Calculated properties

1. Mg2PbCl6 (space group P-31m): r2SCAN calculated direct band gap 4.764 eV
2. lanthanum aluminum oxide (space group Imma): HSE06 calculated direct band gap 5.283 eV; vs expt.: LaAlO3 (R-3c): band gap 5.6 eV (single crystal, optical measurement)
3. Au2GeO3 (space group Cc): r²SCAN0 calculated direct band gap 2.641 eV
4. cesium uranyl tetrachloride (space group C2/m), (010) biaxial strain, ε = +4.5%: M05 calculated direct band gap 5.077 eV
5. CsNa2As (space group R3m): HSE06 calculated direct band gap 0.527 eV, structural energy difference relative to the Pmmn form 24.05 meV per atom
6. AgAlS2 (space group Pna21), -1.5% uniaxial strain along [001]: HSE12s calculated direct band gap 3.546 eV, strain-induced change in total energy 1.316 meV per atom, uniaxial stress (tension positive) -1.286 GPa; vs expt.: unstrained AgAlS2 (chalcopyrite, I-42d): band gap 3.13 eV
7. LiAgCrO4 (space group I-4), +3.6% strain applied along the [001] axis: r2SCAN calculated direct band gap 1.877 eV
8. Ga3Al4P6As (space group R3m), biaxially strained by +3.6% in the (0001) plane, cell otherwise fixed: r2SCAN calculated direct band gap 1.531 eV
9. In3Ga4AlP8 (space group Pm): PBEsol calculated direct band gap 0.812 eV
10. GaAl3BAs5 (space group R3m): r²SCANh calculated direct band gap 1.031 eV
11. zinc-blende CdSe (space group F-43m), +2.4% biaxial strain in the (110) plane: GW (G₀W₀@HSE06) calculated direct band gap 1.622 eV; vs expt.: unstrained CdSe (zincblende, F-43m): band gap 1.7 eV (300 K)
12. thionyl fluoride (space group P21/c), at a pressure of 1 GPa: HSE06+D3(BJ) calculated direct band gap 6.676 eV
13. ordered CuAlSe1.75S0.25 (space group Imm2): HSE06 calculated direct band gap 2.003 eV
14. Zn6Hg2S6TeSe (space group Imm2), -0.8% biaxial strain in the (001) plane: PBEsol calculated direct band gap 0.577 eV
15. K7Ag5Sb4O16 (space group P2): HSE06 calculated direct band gap 2.765 eV
16. C22H18B2 (space group P21/c), at 4 GPa: r²SCAN+D4 calculated direct band gap 2.157 eV